DFT results

Task: estimate the r2SCAN meta-GGA result for MgHg2Zn2Te5 (#160).
Answer: a-axis length 4.496 Å and c-axis length 55.36 Å

Task: estimate the r2SCAN meta-GGA result for K2LaO6I (Fm-3m).
Answer: a-axis length 8.495 Å

Q: What does r2SCAN meta-GGA give for Mo2GaC MAX phase?
A: The a-axis length is 3.059 Å, the c-axis length is 13.07 Å, the mass per unit volume is 8.580 g/cc, the mean nearest-neighbor separation is 2.273 Å and the min. internuclear distance is 2.114 Å.
Experiment gives it a = 3.01, c = 13.18 Å (powder) and a density of 8.79 g/cm³ (theoretical density from lattice parameters).

Q: What does HSE06 hybrid DFT give for Ba2CdSb2 (#36)?
A: The a-axis length is 4.907 Å, the b-axis lattice constant is 18.40 Å, the c-axis length is 8.503 Å, the mass per unit volume is 5.457 g/cc, the mean nearest-neighbor separation is 3.147 Å and the min. internuclear distance is 2.917 Å.

Q: What does r2SCAN meta-GGA give for a Ga substitutional on Cu (GaCu) in 3R-cuprous aluminate (substituted fraction x = 1/7)?
A: The a-axis length is 2.843 Å, the c-axis length is 17.23 Å, the doped-site bond distance d_avg, averaged over the 2 nearest neighbours is 2.080 Å and the per-atom volume change ΔV/V_0 is 1.534 %.

Task: estimate the r2SCAN meta-GGA result for an Al substitutional on Hg (AlHg) in CdHgZn2Te4 (#8) (substituted fraction x = 1/4).
Answer: a-axis length 16.48 Å, b-axis lattice constant 4.459 Å, c-axis length 7.808 Å, doped-site bond distance d_avg, averaged over the 4 nearest neighbours 2.676 Å and per-atom volume change ΔV/V_0 -0.271 %

Q: What does r2SCAN meta-GGA give for MgAgBi (#129)?
A: The a-axis length is 4.512 Å and the c-axis length is 6.936 Å.

Q: What does r2SCAN meta-GGA give for a Cl substitutional on Se (ClSe) (site 1 of 2) in ordered PbSe0.5Te0.5 (#123) (substituted fraction x = 1/6)?
A: The a-axis length is 4.522 Å, the c-axis length is 19.02 Å, the doped-site bond distance d_avg, averaged over the 6 nearest neighbours is 3.184 Å and the per-atom volume change ΔV/V_0 is 0.407 %.